Zr$_2$InC in R3m by PET-OMAD-S (machine-learned potential) (remark: without LO-TO splitting) => highest optical phonon frequency at Γ 579 cm^-1
BaCu$_2$SiS$_3$Se in P1 by AK13 => hole conductivity effective mass (directional harmonic mean) 1.225 m_e
Ag$_2$CdGeTeSe$_3$ in Cm by MACE-MPA-0 (machine-learned potential) => shear sound speed (polycrystalline) 1.456 km/s, Debye characteristic temperature from elastic data 159.2 K
CdZn$_3$O$_4$ in Amm2 by HISS => computed lowest direct bandgap 2.764 eV [experiment: CdZn3O4 (alloy, P63mc): band gap = 2.46 eV (film, near-band-edge luminescence)]
GeSi$_3$ in P$\bar{4}$m2, under biaxial strain of -1.5% in the (001) plane by sX-LDA => computed lowest direct bandgap 0.931 eV
CsHF in C2/m by DFT (LDA) (remark: doubtful: it relaxed to a cell whose proportions differ from the given one's by over 8%) => atomic volume 20.1 Å^3/atom
orthorhombic GeS in Pnma, -1.6% uniaxial strain along [001] by r2SCAN+rVV10 => E$_{strained}$ − E$_{unstrained}$ 0.473 meV atom⁻¹, tension-positive uniaxial stress -0.447 GPa
LuGaO$_3$ in R$\bar{3}$c by HISS => computed lowest direct bandgap 6.907 eV, hole conductivity effective mass (directional harmonic mean) 1.402 m_e
Y$_6$Zn$_4$AlGa in C2/m by DFT (PBEsol) => longitudinal sound velocity v$_l$ (polycrystalline) 4.625 km/s, shear sound speed (polycrystalline) 2.633 km/s, Debye characteristic temperature from elastic data 310.8 K
Fe2GaV in Fm-3m, -2.25% biaxial strain in the (001) plane, other dimensions held by hybrid DFT (HSE06) (remark: doubtful) => computed E$_g$ 1.03 eV
Cd$_3$ZnSTe$_3$ in P3m1 by hybrid DFT (HSE06) => computed lowest direct bandgap 1.156 eV
NbRu$_2$Pt in P4/mmm by DFT (PBEsol) => bulk elastic modulus 300 GPa
Cu$_3$Al$_3$SiSe$_8$ in P$\bar{4}$ by evGW@r2SCAN => computed lowest direct bandgap 2.581 eV
AgIrS$_2$ in R$\bar{3}$m by vdW-DF3-opt1 (remark: doubtful: the gap is so narrow that the bands may be inverted) => average electron effective mass 0.28 m_e
MgCdSi$_2$As$_4$ in I$\bar{4}$ by hybrid DFT (HSE06) => computed E$_g$ 1.91 eV
VMoSi$_2$Ge$_2$ in Cm by DFT (PBEsol) => atomic volume 13.7 Å^3/atom
Na$_3$BrF$_2$ in P$\bar{3}$m1 by hybrid DFT (HSE06) => crystal density 3.074 g cm⁻³, nearest-neighbor distance averaged over all atoms 2.507 angstrom, unit cell dimension a 3.628 angstrom, lattice parameter c 8.853 angstrom, mean Br-site bond distance (CN = 6) 2.842 angstrom
HfTa2Zr3N6 in P-6m2 by r2SCAN+SOC => electronic density of states near the Fermi level (within about 0.4 eV) 0.350 states/eV per atom
ZnCdO$_4$ in P2$_1$/c by DFT (PBEsol) => hole conductivity effective mass (directional harmonic mean) 1.110 m_e, Hill shear modulus 49.03 GPa, Young's modulus (Voigt–Reuss–Hill average) 131.4 GPa, highest Γ-point phonon frequency of the simulation cell 852.6 cm^-1, E$_{mix}$ (ref. ZnO$_2$ and CdO$_2$, both Pa$\bar{3}$) 25.80 meV atom⁻¹, Hill-averaged Poisson ratio 0.340
YTiAl in P4/nmm by hybrid DFT (HSE06) => electronic density of states near the Fermi level (within about 0.2 eV) 0.703 states/eV per atom
Cu3In in P63/mmc by DFT (PBEsol) => atomic volume 13.6 Å^3/atom
Cu$_2$BeSiS$_3$Se in Cm by DFT (r2SCAN) => lowest zone-centre optic mode frequency (negative when imaginary) 101.7 cm^-1, ⟨ε$_∞$⟩ 6.882, mean long-wavelength refractive index 2.623
WRuRhPt in Pmmm by DFT (PBEsol) => electronic density of states near the Fermi level (within about 0.2 eV) 0.807 states/eV per atom, average electron speed at the Fermi level 3.814 10⁵ m/s, Hill shear modulus 181.1 GPa, Young's modulus (Voigt–Reuss–Hill average) 459.0 GPa, Drude plasma energy ħω_p averaged over directions 5.311 eV, orientation-averaged ρλ product 8.460 10⁻¹⁶ Ω m²
CaLaPdCu in Amm2 by hybrid DFT (HSE06) (remark: doubtful: it includes the strain energy of another functional's geometry) => formation enthalpy -0.53 eV/atom